Computed values

- RuPdSi4 (R-3m): PET-OMat-S (machine-learned potential) (remark: without LO-TO splitting) highest zone-center phonon frequency 340 cm⁻¹
- wurtzite cadmium sulfide, under biaxial strain of +1.6% in the (0001) plane, other dimensions fixed: DFT-PBE (remark: without LO-TO splitting) highest zone-center phonon frequency 270 cm⁻¹ [experimental value: CdS (F-43m): highest zone-centre phonon = 246 cm⁻¹ (film, 4.1 nm, 100 K, in situ resonant Raman)]
- Al$_2$CS (R3m), (0001) plane strained biaxially by -2%: DFT-PBE (remark: without LO-TO splitting) highest zone-center phonon frequency 723 cm⁻¹
- SnSi3 (P3m1), +3.6% uniaxial strain along [1-100]: DFT-PBEsol (remark: without LO-TO splitting) highest zone-center phonon frequency 452 cm⁻¹
- zinc blende beryllium selenide, uniaxial strain ∥ [111]: -2.4%: DFT-PBEsol (remark: without LO-TO splitting) highest zone-center phonon frequency 533 cm⁻¹ [experimental value: BeSe (F-43m): highest zone-centre phonon = 501 cm⁻¹ (film, Raman scattering)]
- MoRu$_2$Al (Fm$\bar{3}$m), using the TaRu$_2$Al cell parameters: DFT-PBE (remark: without LO-TO splitting) highest zone-center phonon frequency 285 cm⁻¹
- α-PbO2-type SnO2 (Pbcn): MACE-MPA-0 (machine-learned potential) (remark: without LO-TO splitting) highest zone-center phonon frequency 680 cm⁻¹ [experimental value: SnO2 (rutile, P42/mnm): highest zone-centre phonon = 779.2 cm⁻¹ (powder, Raman)]
- PtS$_2$ (platinum disulfide), sheet: MACE-MPA-0 (machine-learned potential) (remark: without LO-TO splitting) highest zone-center phonon frequency 323 cm⁻¹
- rock salt zirconium carbide (Fm$\bar{3}$m), uniaxially strained by +4.5% along [001], zero transverse strain: DFT (LDA) (remark: without LO-TO splitting) highest zone-center phonon frequency 451 cm⁻¹ [experimental value: unstrained ZrC (Fm-3m): zone-centre TO phonon = 13 THz (zone-centre optical mode, TO and LO not distinguished)]
- W$_2$Mo (P$\bar{3}$m1): PET-MAD-S 1.6 (machine-learned potential) (remark: without LO-TO splitting) highest zone-center phonon frequency 202 cm⁻¹
- Co$_3$Cu$_3$Sn$_2$ (R$\bar{3}$m): PET-OMat-S (machine-learned potential) (remark: without LO-TO splitting) highest zone-center phonon frequency 224 cm⁻¹
- Pb$_3$Si$_2$C$_3$ (Amm2): PET-OMAD-S (machine-learned potential) (remark: doubtful: it relaxed to a cell whose proportions differ from the given one's by over 8%; without LO-TO splitting) highest zone-center phonon frequency 1161 cm⁻¹
- Ga$_3$Al$_3$P$_5$Sb (P3m1): PET-OMat-S (machine-learned potential) (remark: without LO-TO splitting) highest zone-center phonon frequency 438 cm⁻¹
- cubic titanium carbide: DFT-PBE (remark: without LO-TO splitting) highest zone-center phonon frequency 515 cm⁻¹
- Ga$_8$As$_7$P (P3m1), (0001) plane strained biaxially by -2.4%: DFT-r2SCAN (remark: without LO-TO splitting) highest zone-center phonon frequency 375 cm⁻¹
- RuSi$_2$ (Fm$\bar{3}$m), using the NiSi$_2$ cell parameters: DFT-PBE (remark: without LO-TO splitting) highest zone-center phonon frequency 348 cm⁻¹
- Ti$_3$SiGe$_4$ (P$\bar{4}$3m): MACE-MPA-0 (machine-learned potential) (remark: without LO-TO splitting) highest zone-center phonon frequency 226 cm⁻¹
- Sn$_2$SeTe (R$\bar{3}$m): DFT-PBE (remark: without LO-TO splitting) highest zone-center phonon frequency 125 cm⁻¹
- WO$_3$ (tungsten trioxide) (P4/nmm), uniaxial strain ∥ [110]: +2%: PET-MAD-S 1.6 (machine-learned potential) (remark: without LO-TO splitting) highest zone-center phonon frequency 984 cm⁻¹
- WSe2, sheet: rSCAN (remark: without LO-TO splitting) highest zone-center phonon frequency 309 cm⁻¹
- VIn$_3$O$_6$ (R3): PET-OMat-S (machine-learned potential) (remark: without LO-TO splitting) highest zone-center phonon frequency 596 cm⁻¹
- HgCdSTe (P3m1), uniaxially strained by +1.5% along [11$\bar{2}$0], zero transverse strain: PET-OMAD-S (machine-learned potential) (remark: without LO-TO splitting) highest zone-center phonon frequency 232 cm⁻¹
- Lu$_3$Sc$_5$S (P$\bar{6}$2m): PET-OMat-S (machine-learned potential) (remark: without LO-TO splitting) highest zone-center phonon frequency 231 cm⁻¹
- NbTe$_2$ (niobium ditelluride), sheet: DFT (LDA) (remark: without LO-TO splitting) highest zone-center phonon frequency 286 cm⁻¹